Computed values

r2SCAN run on monoclinic copper molybdate (Cm, no. 8) finished: incompressibility = 60 GPa [measured: CuMoO4 (γ, P-1): bulk modulus = 62 GPa (second-order Birch-Murnaghan fit, B' fixed at 4, high-pressure powder XRD)]
r2SCAN+rVV10 run on zinc-blende InAs (F-43m) finished: incompressibility = 60 GPa [measured: bulk modulus = 57.9 GPa (from measured elastic constants)]
r2SCAN run on CaCoIr3Sn2Sb10 (P1) finished: incompressibility = 100 GPa
r2SCAN+rVV10 run on cubic mercury telluride (Pa-3, no. 205) finished: incompressibility = 42 GPa [measured: HgTe (4-coordinated): bulk modulus = 42.3 GPa]
r2SCAN run on tetragonal BaMg2Zn4 (I4/mmm, no. 139) finished: incompressibility = 45 GPa
r2SCAN run on (NH4)4NbW4O15 (P-4) finished: incompressibility = 216 GPa
r2SCAN run on monoclinic AgCu3P8 (P21, no. 4) finished: incompressibility = 87 GPa
r2SCAN run on rhombohedral HfInN2 (R-3m, no. 166) finished: incompressibility = 143 GPa